Calculated properties

A neutral missing Se atom (site 6 of 7) in Re₂W₂SSe₇ [#1] (24 atoms per supercell, pure elements as reference) was studied in DFT (r2SCAN) (remark: doubtful: it includes the strain energy of another functional's geometry), where its E_f equals 2.06 eV. Within r²SCAN-L, a substitutional Sb impurity at the Si site in Mn5Si3-type Y₅Si₃ (sublattice concentration 1/12) is found to have an average DOS within approximately ±0.4 eV of the Fermi level of 0.615 states/eV per atom. Within DFT-LDA, a (0 1 0)-oriented surface of AlCo₂Zr₂ [#71] (film thickness 7.8 Å) (remark: doubtful: it includes the strain energy of another functional's geometry) is found to have a surface energy per unit area of 2.37 J/m2. SiGe₃S₈ [#121] was studied in rev-vdW-DF2, where its computed electronic band gap equals 0.93 eV. A nanosheet of Pt₂SnSe₆ [#162] (2-layer-thick film) was studied in HSEsol, where its computed electronic band gap equals 1.89 eV. A substitutional P impurity at the Te site (5-fold site) in Sc₄Te₄Se [#12] (sublattice concentration 1/12) was studied in DFT (PBEsol), where its energy of substitution equals -0.17 eV. A (0 1 0)-oriented surface of BiIn₂Au₃ [#63] (film thickness 7.7 Å) was studied in GAM, where its E_vac − E_F equals 3.88 eV. BaAlAs2O8 [P-3m1] was studied in DFT (r2SCAN), where its computed electronic band gap equals 0.00 eV. A neutral Se vacancy (site 2 of 2) in Zn6S3Se2Te [P3m1] (36-atom cell) was studied in BEEF-vdW, where its computed largest E_g near the Fermi energy equals 0.369 eV and its computed HOMO-LUMO energy gap ΔE_HL equals 0.369 eV. A substitutional Hf impurity at the Sc site in AlGaSc [#187] (sublattice concentration 1/12) was studied in DFT (r2SCAN), where its cell parameter a equals 4.350 Å, its c lattice constant equals 3.231 Å, its ⟨d_NN⟩ (dopant site, 14-fold coordination) equals 3.025 Å and its change in average atomic volume equals -0.381 %. Within HISS, a (10-11)-oriented surface of Sn₇Ti₁₀ [#162] (film thickness 8.7 Å) is found to have a computed electronic band gap of 0.00 eV. Within DFT-LDA, a sheet of In2TeSe [Cm] (1 layer) is found to have an orientationally averaged effective hole mass (harmonic average) of 0.715 mₑ. Within DFT (r2SCAN), SnIrFe₆ [#12] is found to have a cell parameter a of 7.276 Å, a b-axis lattice constant of 4.203 Å, a c lattice constant of 7.376 Å, a density of 10.07 g/cc, a mean distance to the closest neighbouring atom of 2.536 Å and an average distance between Sn and its 8 nearest neighbours of 2.633 Å. A substitutional Cr impurity at the Ta site in wolframite-type gallium orthotantalate (sublattice concentration 1/8) was studied in r²SCAN50, where its computed largest E_g near the Fermi energy equals 5.900 eV, its computed HOMO-LUMO energy gap ΔE_HL equals 5.900 eV, its total spin moment m_s of the cell equals 1 μ_B and its maximum atom-resolved spin moment equals 1.066 μ_B. In experiments on undoped GaTaO4 (P2/c), the band gap is 4.61 eV (powder, diffuse reflectance). SnLa₂Ge₂ [#127] was studied in hybrid DFT (HSE06), where its average DOS within approximately ±0.4 eV of the Fermi level equals 0.331 states/eV per atom. A neutral missing Hg atom (site 4 of 4) in Hg₄MgSeTe₄ [#44] (30-atom supercell) was studied in hybrid DFT (HSE06), where its computed largest E_g near the Fermi energy equals 0.616 eV and its computed HOMO-LUMO energy gap ΔE_HL equals 0.000 eV. Within PBEsol+DMFT, V₃PO₇ [#160] is found to have a max. long-lived d moment (PM state) of 1.953 μ_B and an instantaneous d-shell moment (maximum over sites) of 2.163 μ_B. Pb substituting for Mg in CaMg2Ir [Cmcm] (1 in 16) was studied in optB88-vdW (remark: doubtful: it includes the strain energy of another functional's geometry), where its energy of substitution equals 0.34 eV. A (1 1 0)-oriented surface of SnInAu [#216] (film thickness 11.7 Å) was studied in HSEsol+SOC, where its average DOS within approximately ±0.2 eV of the Fermi level equals 0.391 states/eV per atom. A (1 0 0)-oriented surface of HgCdOSe [#29] (film thickness 16.7 Å) was studied in hybrid DFT (HSE06) (remark: doubtful: it includes the strain energy of another functional's geometry), where its surface energy per unit area equals 0.31 J/m2. The (110) surface of Ba5Mg [P4/mmm] (9.2 Å film) was studied in DFT (PBEsol), where its computed electronic band gap equals 0.00 eV. Within r²SCAN+rVV10, a (0 0 1)-oriented surface of Ni₈Sb [#139] (film thickness 3.6 Å) is found to have an E_vac − E_F of 4.78 eV. A substitutional Fe impurity at the Co site in Al₂CoRh [#225] (sublattice concentration 1/8) was studied in r²SCAN+rVV10, where its average DOS within approximately ±0.4 eV of the Fermi level equals 0.297 states/eV per atom. Within MVS, a (1 0 0)-oriented surface of VSiSb [#129] (film thickness 5.3 Å) (remark: doubtful) is found to have an average DOS within approximately ±0.2 eV of the Fermi level of 0.399 states/eV per atom. A substitutional Ge impurity at the Bi site in demicheleite-(Cl) (bismuth thiochloride) (sublattice concentration 1/8) was studied in PBEsol+D3(BJ), where its total spin moment m_s of the cell equals 1 μ_B and its maximum atom-resolved spin moment equals 0.171 μ_B. A neutral Sb-on-Ti antisite defect (13-fold site) in VTi₆Sb₂ [#189] (27 atoms per supercell, pure elements as reference) was studied in DFT (r2SCAN), where its E_f equals 1.72 eV. A neutral missing Se atom (6-fold site) in ZrCs₂Se₃ [#63] (24-atom supercell) was studied in DFT (PBEsol), where its computed largest E_g near the Fermi energy equals 1.563 eV and its computed HOMO-LUMO energy gap ΔE_HL equals 0.484 eV. Within DFT (PBEsol), a (0 1 0)-oriented surface of CdMg₅S₆ [#12] (film thickness 11.1 Å) is found to have an IP of 4.97 eV. A (1 0 0)-oriented surface of Sn₂Co₄ScGe₄ [#121] (film thickness 9.7 Å) was studied in hybrid DFT (HSE06), where its computed electronic band gap equals 0.00 eV. A (1 0 0)-oriented surface of Na₂KP [#59] (film thickness 4.9 Å) was studied in hybrid DFT (HSE06), where its mean distance to the closest neighbouring atom equals 2.855 Å, its film thickness measured between the outermost atomic centers equals 2.732 Å and its shortest interatomic distance equals 2.762 Å. A (1 0 0)-oriented surface of beta-silver gallate (film thickness 10.9 Å) was studied in r²SCAN+rVV10 (remark: doubtful: it includes the strain energy of another functional's geometry), where its surface energy per unit area equals 1.16 J/m2. A substitutional Br impurity at the S site (site 3 of 3) in a sheet of chlorothiodithiazyl chloride (N₂S₃Cl₂) (sublattice concentration 1/15) was studied in r²SCAN+D4, where its total spin moment m_s of the cell equals 1 μ_B and its maximum atom-resolved spin moment equals 0.165 μ_B.